Calculated properties

With HSE, we obtain for ordered Sc2MnFeSi1.5Ge0.5 in Pm, monoclinic (-1.5% biaxial strain in the (010) plane) a computed energy band gap of 0.0 eV.

As measured, GeBi2Te4 (R-3m) has a band gap of 0.18 eV. With HSE, we obtain for GeBi2Te4 in R-3m, rhombohedral a computed lowest direct band-gap energy E_dir of 1.073 eV and a mh* (harmonic average over directions) of 0.177 m_0.

Calculations on ordered TiP0.5Sb0.5 in P6_3/mmc, hexagonal with GGA-PBEsol yield a formation enthalpy of -1.0 eV per atom.

Calculations on Sc5Co4Pd in P4/mmm, tetragonal (-2% biaxial strain in the (001) plane) with MACE-MPA-0 (machine-learned potential) yield a ΔE vs. the undeformed cell of 8.080 meV/atom and an average in-plane stress (tensile positive) of -4.076 GPa.

Calculations on Mn7Ni in Pmmm, orthorhombic with GGA-PBEsol (remark: doubtful; without LO-TO splitting) yield a highest-frequency Γ mode without LO–TO splitting of 295 cm⁻¹.

Calculations on Mn2Ni3Au3 in Pmmm, orthorhombic with MACE-MPA-0 (machine-learned potential) yield a frequency of the lowest Γ-point optical mode (negative values denote imaginary frequencies) of 76.48 cm⁻¹.

Calculations on BaCuIn in C2/m, monoclinic with r²SCAN yield a cell volume per atom of 28 Å³ per atom.

With EV93, we obtain for ZrTa3O6 in R-3 an effective mass of electrons of 2.66 m_0.

Calculations on V2Se in P4/nmm, tetragonal (+2.4% uniaxial strain along [001], other dimensions held) with r2SCAN+D3(BJ) yield an electronic density of states near the Fermi level (within about 0.2 eV) of 0.780 states/eV per atom, a ΔE vs. the undeformed cell of 2.237 meV/atom and a stress along the uniaxial loading direction (positive for tension) of 1.690 GPa.

Calculations on ordered Cd0.375Zn0.625Te in R3m, rhombohedral with bond-order (force field) yield a cell volume per atom of 30 Å³ per atom.

With HISS, we obtain for HfAgSi2 in P4/nmm, tetragonal a K0 of 133 GPa.

With optB88-vdW, we obtain for MoFe5 in P-62m an electronic density of states near the Fermi level (within about 0.2 eV) of 1.155 states/eV per atom, a spin polarization near EF of -3.52 % and a highest spin magnetic moment among all atomic sites of 0.417 μB.

With r²SCAN, we obtain for KRuO3 in P2_1/m, monoclinic a K-site bond length averaged over the 4 nearest neighbours of 2.709 Å.

With rMS-RPBEl, we obtain for PbNbS3 in Pm-3m, cubic a formation enthalpy of -0.4 eV per atom.

With r2SCAN+rVV10, we obtain for RhPdP in P4/nmm a cell volume per atom of 14 Å³ per atom.

Experimentally, PbS (Fm-3m) has a volume of 25.91 Å³/atom (150 K, diffraction). Calculations on PbS (lead sulfide) in I4/mmm, tetragonal with rev-vdW-DF2 yield a cell volume per atom of 26 Å³ per atom.